First-principles data

TiNiCuAl in #216, -0.5% isotropic strain within the (001) plane; HSE12s (remark: without LO-TO splitting); highest zone-center phonon frequency 315 cm-1
zinc metagermanate ilmenite, +1.2% isotropic strain within the (0001) plane; DFT-r2SCAN (remark: without LO-TO splitting); highest zone-center phonon frequency 694 cm-1
PB3O6 in C2; PET-OMAD-S (machine-learned potential) (remark: without LO-TO splitting); highest zone-center phonon frequency 1457 cm-1
Zn4InGaO7 in #194, -1.2% isotropic strain within the (0001) plane; DFT-PBEsol (remark: without LO-TO splitting); highest zone-center phonon frequency 623 cm-1
AsOF in #33; PET-OMat-S+D3(BJ) (machine-learned potential) (remark: doubtful: it relaxed to a cell whose proportions differ from the given one's by over 8%; without LO-TO splitting); highest zone-center phonon frequency 762 cm-1
CaCuO2 in P4/mmm, +1% uniaxial strain along [100]; DFT-HSE06 (remark: without LO-TO splitting); highest zone-center phonon frequency 613 cm-1; vs lab value: CaCuO2 (infinite-layer, P4/mmm): highest zone-centre phonon 573 cm⁻¹ (film, 300 K, infrared reflectivity)
Sn7C in #6, +3.6% [001]/[010] shear strain; DFT-PBEsol (remark: without LO-TO splitting); highest zone-center phonon frequency 523 cm-1
ordered PbS0.25Se0.75 in #47; DFT-PBEsol (remark: without LO-TO splitting); highest zone-center phonon frequency 179 cm-1
NaLaYAg in #99; DFT-PBEsol (remark: without LO-TO splitting); highest zone-center phonon frequency 169 cm-1
FeCuZn6 in #123; DFT-PBEsol (remark: not the ground state; without LO-TO splitting); highest zone-center phonon frequency 232 cm-1
CoCuAl2 in Cmme; DFT-PBEsol (remark: without LO-TO splitting); highest zone-center phonon frequency 524 cm-1
AlB2-type magnesium diboride in #191, uniaxial strain ε = -1.5% along [11-20]; PET-OMAD-S (machine-learned potential) (remark: without LO-TO splitting); highest zone-center phonon frequency 740 cm-1